Formula, Symmetry, System, Theory, Remark, Result, experiment
CaAlSiN3, Cc, -, revPBE, -, length of lattice vector a 9.966 Å; unit-cell parameter b 5.722 Å; lattice constant c 5.101 Å; unit-cell angle β 90.07 deg, -
NaLuS2, R-3m, -, revPBE, -, length of lattice vector a 3.942 Å; lattice constant c 20.336 Å, "a = 3.885, c = 19.87 Å (α-NaFeO2 type, X-ray diffraction)"
stephanite (Ag5SbS4), -, -, DFT-r2SCAN, -, E_form -0.2 eV per atom, -
defect chalcopyrite ZnGa2Se4, I-4, -, vdW-DF-cx, -, average volume per atom 24 Å³ per atom, -
BaY2ZnO5, Pnma, -, PBE+D3, -, length of lattice vector a 12.320 Å; unit-cell parameter b 5.707 Å; lattice constant c 7.074 Å, "a = 7.07, b = 12.337, c = 5.709 Å (orthorhombic green phase (BaY2CuO5 type), (Pbnm setting, x-ray powder Rietveld refinement, on the paper's own axes)"
Ag2Nb(S2)(P2S6), Pnma, -, DFT-HSE06, -, E_form -0.5 eV per atom, -
mullite-type PbAlO(BO3), -, -, RPBE, -, length of lattice vector a 7.375 Å; unit-cell parameter b 5.883 Å; lattice constant c 8.150 Å, "a = 6.921, b = 5.713, c = 8.021 Å (diffraction, on the paper's own axes)"
CrBr3, R-3, -, rev-vdW-DF2, -, length of lattice vector a 6.331 Å; lattice constant c 18.259 Å, "a = 6.26, c = 18.2 Å (hexagonal cell)"
BaZnF4, Cmc2_1, -, DFT-HSE06, -, calculated band gap Eg 7.0 eV, -
half-Heusler ZrNiSn, F-43m, -, vdW-DF-cx, -, compression modulus 133 GPa, -
β-Ga2O3, -, -, HSE06+D3, -, average volume per atom 10 Å³ per atom, "volume = 10.44 Å³/atom (273 K, diffraction)"
Cs2HgSn3S8, P2_12_12_1, -, DFT-r2SCAN, -, E_form -0.7 eV per atom, -
rock salt YN, -, geometry optimized with r2SCAN, LC-ωPBE, -, calculated direct band gap 6.38 eV, "smallest direct gap = 1.45 eV (powder, optical absorption edge)"
BeTe, F-43m, -, HSE06+D3, -, shear modulus of a randomly oriented polycrystal 47.1 GPa; E_iso 114 GPa; Poisson's ratio of a randomly oriented polycrystal 0.214; C11 112 GPa; C12 44.1 GPa; C13 44.1 GPa, "BeTe (F-43m): C11 = 89 GPa (film, Raman frequencies of folded acoustic phonons)"
BSb, F-43m, geometry optimized with r2SCAN, an optimally tuned hybrid with spin-orbit coupling, -, calculated band gap Eg 1.1 eV, -
1T-VCl2, -, -, DFT-PBE, in its own antiferromagnetic order, magnetic moment per atom 0.0 μB/atom, -